Simulation summary

Calculations on an atomically thin sheet of PbBrI with DFT-PBEsol yield a mean in-plane Young's modulus of the sheet of 14.15 N/m.
With MACE-MPA-0 (machine-learned potential), we obtain for Pb$_3$HfTi$_2$O$_9$ (#123) (remark: without LO-TO splitting) a highest zone-center phonon of 767 cm-1.
With DFT-PBEsol, we obtain for Mo (Fm-3m) a volume of 15.6 Å³/atom. As measured, Mo (Im-3m) has a volume of 15.59 Å³/atom (diffraction).
Calculations on SeO2 (Pmc21) (+2% biaxial strain in the (001) plane) with HSE06@PBE (remark: doubtful: the step to a band edge, which was taken from another method's bands, may not hold here) yield a calculated smallest direct gap of 5.029 eV.
With DFT-HSE06, we obtain for CsRbSnCl$_6$ (#216) a calculated band gap of 3.91 eV.
With PET-OMAD-S (machine-learned potential), we obtain for HfZr$_2$Ti$_2$N$_5$ (#166) (-1% [0001] uniaxial strain) an energy relative to the unstrained cell of 0.899 meV/atom and a uniaxial stress, positive in tension of -2.583 GPa.
Calculations on Cu$_2$CN$_2$ (#139) (-1.5% (100) biaxial strain) with MACE-MPA-0 (machine-learned potential) (remark: without LO-TO splitting) yield a highest zone-center phonon of 1930 cm-1.
Calculations on Sr$_2$ScTaO$_6$ (#38) (sheared by +3.6% between the [001] and [100] axes) with DFT-PBEsol (remark: doubtful: the cell may not be fully relaxed) yield a mean distance to the nearest neighbour of 2.124 Å, a shortest distance from Ta to its first shell of neighbours of 1.942 Å and a longest distance from Ta to its first shell of neighbours of 2.032 Å.
With HSE06@PBE, we obtain for AlBN2 (P-4m2) (+2% biaxial strain in the (100) plane) a calculated smallest direct gap of 4.321 eV.
Calculations on Mn$_2$Fe$_3$Ni$_7$ (#69) (-0.5% (001) biaxial strain) with DFT-PBEsol yield a volume of 10.8 Å³/atom.
With PET-OMAD-S+D3(BJ) (machine-learned potential), we obtain for BaSr2Sn3O9 (P4/mmm) (-1.6% biaxial strain in the (001) plane) a volume of 13.0 Å³/atom.
Calculations on CdSe (P3221) with DFT-PBE yield a volume of 26.2 Å³/atom. Experimentally, CdSe (P63mc) has a volume of 28.05 Å³/atom (diffraction).
With DFT-r2SCAN, we obtain for Zr2PdNi (P4/mmm) a density of states within about 0.2 eV of the Fermi level of 1.107 states/eV per atom and a mean Fermi velocity of 3.693 10⁵ m/s.
Calculations on LiAgTe (#216) with GW (G0W0 from PBE) yield a calculated band gap of 1.44 eV.
Calculations on MoPtNi (Imm2) with DFT (LDA) yield a bulk modulus of 308 GPa.
Calculations on ordered Ga$_{0.5}$Al$_{0.5}$P (#115) (-1.5% [100] uniaxial strain) with WC yield a volume of 20.2 Å³/atom.
With DFT-PBE, we obtain for Co$_3$Cu$_2$ (#12) (+0.8% (100) biaxial strain) a density of states within about 0.2 eV of the Fermi level of 1.008 states/eV per atom, a spin polarisation near the Fermi level of -68.70 % and a largest spin moment on one atom of 1.609 μB.
Calculations on Cs$_6$CdZnCl$_{10}$ (#121) with PET-OMat-S (machine-learned potential) (remark: without LO-TO splitting) yield a highest zone-center phonon of 273 cm-1.
With DFT-PBEsol, we obtain for Mn$_6$O (#162) (+0.5% [0001] uniaxial strain) a density of states within about 0.2 eV of the Fermi level of 1.161 states/eV per atom, an energy relative to the unstrained cell of 0.273 meV/atom and a uniaxial stress, positive in tension of 1.566 GPa.
With TPSS, we obtain for PtPd$_2$NiSi$_4$ (#6) a density of states within about 0.2 eV of the Fermi level of 0.279 states/eV per atom.
Calculations on MgTe (Fm-3m) with DFT-r2SCAN yield a bulk modulus of 50 GPa.
Calculations on a sheet of Ga2SeS (+1% biaxial strain in its plane) with DFT-PBE (remark: doubtful) yield a hole mass (harmonic mean over directions) of 3.304 m_e.
With HSE03, we obtain for O3-NaScO$_2$ a calculated smallest direct gap of 6.277 eV.
Calculations on Cd4SeSTe2 (No. 6) with DFT-r2SCAN yield a volume of 31.1 Å³/atom.
Calculations on TaNbW$_2$Se$_8$ (#25) (-3.6% biaxial strain parallel to (010), zero out-of-plane strain) with SCAN yield a density of states within about 0.4 eV of the Fermi level of 0.367 states/eV per atom.
With WC, we obtain for rock-salt hafnium(III) nitride (+0.5% (001) biaxial strain) a density of states within about 0.2 eV of the Fermi level of 0.297 states/eV per atom and a mean Fermi velocity of 11.09 10⁵ m/s.
With DFT-PBEsol, we obtain for PtNi$_3$SiGe$_3$ (#6) (-3% (001) biaxial strain) a lattice constant a of 5.201 Å, a lattice constant b of 3.371 Å, a lattice constant c of 6.025 Å, a density of 9.700 g/cm³, a mean distance to the nearest neighbour of 2.325 Å and a shortest distance from Si to its first shell of neighbours of 2.221 Å.
With DFT-r2SCAN, we obtain for hcp Ag (P63/mmc) a volume of 17.4 Å³/atom. When it is measured, the volume is 17.81 Å³/atom (diffraction).
With DFT (LDA), we obtain for As$_2$STe$_2$ (#160) (at the lattice parameters of Sb$_2$STe$_2$) a calculated band gap of 0.36 eV.
Calculations on ordered Ge$_{0.75}$Si$_{0.25}$ (#156) (-1.5% [0001] uniaxial strain) with DFT-PBEsol (remark: without LO-TO splitting) yield a highest zone-center phonon of 398 cm-1.
Calculations on CdHgBr$_2$I$_2$ (#115) with MACE-MPA-0+D3(BJ) (machine-learned potential) yield a volume of 36.7 Å³/atom.
With DFT-PBE, we obtain for PbZn$_4$Se$_3$Te$_2$ (#160) (remark: doubtful: it includes the strain energy of another functional's geometry) a formation energy of -0.48 eV/atom.